Calculated properties

Q: What does DFT (PBEsol) give for Ca2La4Pb2ON (space group I4/mmm) (on the lattice of Ca2La4Sn2ON)?
A: The lowest ω_opt(Γ) (< 0 if imaginary) is 56.42 cm^-1.

Q: What does DFT (PBEsol) give for AgLuFr2I3Br3 (space group Fmm2, no. 42)?
A: The enthalpy of formation is -1.51 eV per atom.

Q: What does rev-vdW-DF2 give for CdI2-type SiS2 (uniaxial strain ∥ [11-20]: +1.5%)?
A: The lowest ω_opt(Γ) (< 0 if imaginary) is 225.4 cm^-1.

Q: What does r2SCAN0 give for SnCdCu2Se3Te (space group Cm, no. 8) ((010) plane strained biaxially by -1.5%, remaining dimensions unchanged)?
A: The calculated minimum direct band gap is 1.486 eV.

Task: estimate the rev-vdW-DF2 result for MoSeTe (space group P-3m1, no. 164).
Answer: lowest ω_opt(Γ) (< 0 if imaginary) 19.39 cm^-1

Q: What does DFT-LDA give for Sc2ZnGeO6 (space group R3)?
A: The electron effective mass m* is 0.51 m_e.

Task: estimate the DFT (r2SCAN) result for Ti5Cr (space group P-1).
Answer: atomic volume 16.1 Å3/atom

Task: estimate the PET-MAD-S 1.6 (machine-learned potential) result for MoSiC2 (space group R3m).
Answer: arithmetic mean of the Voigt and Reuss shear moduli 108.4 GPa, aggregate Young's modulus Y (VRH) 278.2 GPa, elastic constant C11 387.7 GPa, elastic constant C12 127.1 GPa, elastic constant C13 115.0 GPa and elastic constant C33 435.0 GPa

Task: estimate the GFN1-xTB (tight binding) result for In4AlGaN6 (space group Pm) (+2% uniaxial strain along [100], other dimensions held).
Answer: elastic strain energy 2.523 meV/atom and uniaxial stress σ (positive in tension) 2.573 GPa

Task: estimate the DFT (r2SCAN) result for PdNi4 (space group I4/m).
Answer: atomic volume 11.5 Å3/atom

Q: What does MS-PBEl give for CuAl7 (space group Fmmm)?
A: The mean density of states in a window of roughly ±0.2 eV centred on EF is 0.337 states/eV per atom.

Task: estimate the DFT (r2SCAN) result for Mn3GaN (space group Pm-3m).
Answer: mean density of states in a window of roughly ±0.2 eV centred on EF 0.604 states/eV per atom, spin polarization around the Fermi energy -22.15 % and largest local magnetic moment (spin contribution) 3.299 μ_B
As measured, it has an ordered moment of 2.34 μB (cubic, for Mn, 4.2 K).

Task: estimate the DFT (PBEsol) result for In3Al9Ru4 (space group P2/m, no. 10).
Answer: bulk elastic modulus 113 GPa

Q: What does rev-vdW-DF2 give for Cu2S3 (space group Fdd2, no. 43)?
A: The electron effective mass m* is 0.52 m_e.

Task: estimate the r2SCAN+D3(BJ) result for AlScO3 (space group R3c, no. 161).
Answer: atomic volume 9.7 Å3/atom
As measured, AlScO3 (Pnma) has a volume of 9.30 Å³/atom (293 K, diffraction).

Q: What does MACE-MPA-0 (machine-learned potential) give for K2NiF4-type Rb2MgF4 (space group I4/mmm) (+3% uniaxial strain along [100]) (remark: without LO-TO splitting)?
A: The highest-frequency Γ mode without LO–TO splitting is 415 cm^-1.

Task: estimate the hybrid DFT (HSE06) result for CaPtZn2 (space group P4/mmm).
Answer: atomic volume 18.5 Å3/atom

Task: estimate the BEEF-vdW result for Zn2Cd2S3Se (space group Cmm2, no. 35).
Answer: electron effective mass m* 0.13 m_e

Q: What does DFT (r2SCAN) give for KAlSeTe (space group I212121) (remark: without LO-TO splitting)?
A: The highest-frequency Γ mode without LO–TO splitting is 371 cm^-1.

Task: estimate the DFT (PBEsol) result for SnCa2S3 (space group Immm, no. 71).
Answer: harmonic average of the effective mass of holes over crystal directions 0.276 m_e, arithmetic mean of the Voigt and Reuss shear moduli 35.12 GPa, aggregate Young's modulus Y (VRH) 88.50 GPa, highest Gamma-point phonon wavenumber of the calculated cell 245.8 cm^-1, Poisson's ratio νH in the Hill approximation 0.260 and polycrystalline P-wave velocity 5.526 km/s

Task: estimate the DFT (PBEsol) result for Rh2Sn3Pb (space group Fmm2) (at 6 GPa).
Answer: atomic volume 19.0 Å3/atom

Task: estimate the PET-OMAD-S (machine-learned potential) result for SrAsH (space group P21/m) (+1.6% biaxial strain in the (010) plane).
Answer: atomic volume 21.8 Å3/atom

Task: estimate the MACE-MPA-0 (machine-learned potential) result for Sc2SeP (space group P6_3/mmc, no. 194).
Answer: arithmetic mean of the Voigt and Reuss shear moduli 59.97 GPa, aggregate Young's modulus Y (VRH) 145.2 GPa, elastic constant C11 153.7 GPa, elastic constant C12 39.58 GPa, elastic constant C13 51.22 GPa and elastic constant C33 162.5 GPa

Task: estimate the DFT (PBEsol) result for zincblende CdTe (uniaxial strain ∥ [110]: +1.5%).
Answer: atomic volume 34.3 Å3/atom
When unstrained CdTe (F-43m) is measured, the volume is 34.01 Å³/atom (diffraction).

Task: estimate the SOGGA result for CdCuAgGeSeS3 (space group P1, no. 1) (remark: doubtful: the gap is so narrow that the bands may be inverted).
Answer: harmonic average of the effective mass of holes over crystal directions 0.186 m_e

Task: estimate the DFT (r2SCAN) result for ZnRh2Si (space group P4/mmm, no. 123) (at the lattice parameters of Rh2ZnAl).
Answer: basal-plane resistivity scaling figure of merit (ρ0λ) 12.62 10⁻¹⁶ Ω m² and ρλ figure of merit for c-axis transport 26.73 10⁻¹⁶ Ω m²

Task: estimate the hybrid DFT (HSE06) result for Na6OS2 (space group P-3m1, no. 164).
Answer: calculated minimum direct band gap 2.977 eV, harmonic average of the effective mass of holes over crystal directions 0.873 m_e, arithmetic mean of the Voigt and Reuss shear moduli 23.04 GPa, aggregate Young's modulus Y (VRH) 56.69 GPa, elastic constant C11 62.38 GPa and elastic constant C12 16.05 GPa

Q: What does DFT-LDA give for RuNO2F6 (space group Cmmm, no. 65)?
A: The lowest ω_opt(Γ) (< 0 if imaginary) is -45.82 cm^-1.

Q: What does HISS give for Cu2SnSiO6 (space group Pmm2) (+2.25% shear strain between [100] and [010]) (remark: not the ground state)?
A: The magnetic moment per atom is 0.20 μ_B/atom.

Task: estimate the DFT (PBEsol) result for chalcopyrite AlAgS2 (space group I-42d, no. 122) (under biaxial strain of +2.4% in the (001) plane).
Answer: lowest ω_opt(Γ) (< 0 if imaginary) 34.21 cm^-1, lattice thermal conductivity at room temperature, averaged over x, y and z 1.065 W/mK, 300 K lattice thermal conductivity (LTC) transverse to the c axis 1.128 W/mK, κph ∥ c at room temperature 0.939 W/mK and average lattice thermal conductivity of the isotopically pure crystal at room temperature 1.068 W/mK

Task: estimate the evGW0@r2SCAN result for ScGa2AlN4 (space group Cmmm) (+3% biaxial strain in the (010) plane).
Answer: calculated minimum direct band gap 1.425 eV

Q: What does hybrid DFT (HSE06) give for scheelite-type WBaO4 (space group I4_1/a, no. 88) (+2.4% shear, axes [110] and [001])?
A: The calculated minimum direct band gap is 6.463 eV, the elastic strain energy is 0.831 meV/atom and the stress in shear is 0.647 GPa.